Computed values

Q: What does PBEsol give for BaLaPd$_2$Sb$_2$ [P$\bar{3}$m1]?
A: The density of states within about 0.2 eV of the Fermi level is 0.431 states/eV per atom, the shear modulus (Hill average) is 25.29 GPa, the Young's modulus (Hill average) is 67.75 GPa, the elastic constant C11 is 128.0 GPa, the elastic constant C12 is 91.43 GPa and the elastic constant C13 is 37.97 GPa.

Q: What does rSCAN give for Cs$_2$K$_2$ZnP$_2$ [R$\bar{3}$m] (remark: doubtful: it includes the strain energy of another functional's geometry)?
A: The energy of formation is -0.5 eV/atom.

Task: estimate the r2SCAN result for In$_5$AlP$_3$As$_3$ [P3m1].
Answer: mean electron mass 0.06 m_e

Q: What does r2SCAN-L give for In$_2$AlGaN$_3$As [Pm] (remark: doubtful: it includes the strain energy of another functional's geometry)?
A: The energy of formation is -0.3 eV/atom.

Task: estimate the r2SCAN result for Rb4OBrI [I4mm] (remark: doubtful).
Answer: static permittivity 9

Q: What does r2SCAN give for ordered In$_2$Si$_{0.5}$Ge$_{1.5}$O$_7$ [P1] (remark: doubtful: the cell isn't fully relaxed)?
A: The volume is 13 Å³/atom.

Q: What does PET-OMat-S (machine-learned potential) give for Ca$_2$RuNiGe$_2$ [P$\bar{4}$m2]?
A: The shear modulus (Hill average) is 38.79 GPa, the Young's modulus (Hill average) is 96.14 GPa, the elastic constant C11 is 122.7 GPa, the elastic constant C12 is 44.05 GPa, the elastic constant C13 is 42.61 GPa and the elastic constant C33 is 70.26 GPa.

Q: What does r2SCAN give for aluminum tetraoxycarbide (Al$_4$CO$_4$) [Cmc2$_1$] (under uniaxial strain of -2% in the [010] direction)?
A: The volume is 12 Å³/atom.
As measured, unstrained Al4CO4 (Cmc21) has a volume of 12.46 Å³/atom (diffraction).

Q: What does LDA give for GaAl2N2Sb [I-4m2]?
A: The energy of formation is -0.5 eV/atom.

Q: What does r2SCAN+D3(BJ) give for ordered YOI$_{0.75}$Br$_{0.25}$ [Cm]?
A: The energy of formation is -3.2 eV/atom.

Task: estimate the HSE06+BSE result for rocksalt calcium oxide (under uniaxial strain of -1.6% in the [110] direction).
Answer: binding energy of the lowest direct exciton 0.470 eV, energy of the lowest bright exciton 5.157 eV and refractive index at 589 nm with excitons 2.018
Measurements on unstrained CaO (Fm-3m) find a refractive index of 1.837 (at 600 nm).

Task: estimate the HISS result for Ba$_3$NBi [P6$_3$/mmc].
Answer: calculated smallest direct gap 1.704 eV

Q: What does mBEEF give for AgInSiSe4 [I-4]?
A: The volume is 27 Å³/atom.

Task: estimate the PBEsol result for YPd$_2$Sn [Fm$\bar{3}$m] (at 7.5 GPa).
Answer: phonon-limited resistivity at 300 K 68 μΩ cm
In the lab, YPd2Sn (Fm-3m) at ambient pressure shows a resistivity of 70.45 μΩ cm (polycrystal, 300 K, ac van der Pauw four-probe).

Q: What does r2SCAN-L give for CsCoS$_2$ [Immm] (remark: doubtful: it includes the strain energy of another functional's geometry)?
A: The energy of formation is -0.8 eV/atom.

Q: What does LDA give for InPOTeSe$_2$ [P1]?
A: The mean electron mass is 0.28 m_e.

Task: estimate the PBEsol result for Fe5SiAs [P4/mmm] (-1% biaxial strain in the (001) plane).
Answer: strain normal to the (001) plane 1.864 %

Q: What does PBEsol give for Ca$_2$CoPtN$_2$ [Pmmm]?
A: The volume is 15 Å³/atom.

Q: What does PET-MAD-S 1.6 (machine-learned potential) give for rhombohedral lanthanum aluminate [R$\bar{3}$c] (under uniaxial strain of +2% in the [11$\bar{2}$0] direction)?
A: The volume is 11 Å³/atom.
In the lab, unstrained LaAlO3 (R-3c) shows a volume of 10.85 Å³/atom (diffraction).

Task: estimate the r2SCAN result for CuZrSe2 [P-3m1].
Answer: density of states within about 0.2 eV of the Fermi level 0.421 states/eV per atom, mean Fermi velocity 5.214 10⁵ m/s, Drude plasma energy (mean over directions) 4.153 eV, Drude plasma energy (in the basal plane) 4.944 eV, Drude plasma energy (along c) 1.694 eV and resistivity times mean free path, ρλ (mean over directions) 16.18 10⁻¹⁶ Ω m²

Q: What does HSE06+D3(BJ) give for VZrS$_3$Te [P3m1]?
A: The lowest optical phonon at the zone centre (negative if imaginary) is 34.14 cm⁻¹.

Task: estimate the PET-OMAD-S (machine-learned potential) result for NaLiTeO$_4$ [I$\bar{4}$] (under uniaxial strain of +1.6% in the [110] direction).
Answer: lowest optical phonon at the zone centre (negative if imaginary) 137.9 cm⁻¹

Q: What does r2SCAN give for WRh$_2$Al$_3$ [P4/mmm]?
A: The density is 9.399 g/cm³, the mean distance to the nearest neighbour is 2.590 Å, the lattice constant a is 2.932 Å, the lattice constant c is 9.673 Å and the mean distance from the W site to its 12 nearest neighbours is 2.821 Å.

Q: What does PET-OMAD-S (machine-learned potential) give for gallium monoxide (GaO) [Immm] (at 8 GPa)?
A: The mean lattice thermal conductivity at 300 K is 15.90 W/(m K) and the mean lattice thermal conductivity at 300 K with a single isotope of each element is 16.04 W/(m K).

Q: What does PBEsol give for W$_2$Pt$_3$ [I4/mmm] (with the lattice vectors of Cr$_2$Pt$_3$)?
A: The calculated band gap is 0.0 eV.

Q: What does PET-OMat-S (machine-learned potential) give for ordered Ti$_5$Al$_{0.5}$Ga$_{0.5}$ [C2/m]?
A: The volume is 17 Å³/atom.

Q: What does LDA give for Cs4BeBi2 [R-3m]?
A: The energy of formation is -0.3 eV/atom.

Task: estimate the PBEsol result for K$_3$Ta$_2$AsO$_9$ [P$\bar{3}$m1].
Answer: shear modulus (Hill average) 133.7 GPa, Young's modulus (Hill average) 326.1 GPa, elastic constant C11 365.4 GPa, elastic constant C12 101.3 GPa and elastic constant C13 115.0 GPa

Task: estimate the PBEsol result for Sr3Ca2Bi2O2 [P-4m2].
Answer: hole mass (harmonic mean over directions) 0.165 m_e and highest zone-centre vibration of the computed cell 395.7 cm⁻¹

Task: estimate the r2SCAN+D3(BJ) result for HfPbSe$_3$Te [P3m1] (+0.8% equibiaxial strain in (0001)).
Answer: strain normal to the (0001) plane -0.631 %

Task: estimate the PET-OMat-S (machine-learned potential) result for ordered Mg$_{0.5}$Zn$_{1.5}$Ni [P6/mmm] (with the lattice vectors of MgPd$_2$Zn$_3$) (remark: without LO-TO splitting).
Answer: top optical phonon 256 cm-1

Q: What does PBEsol give for BaSnN$_2$ [P4/nmm]?
A: The energy of formation is -0.3 eV/atom.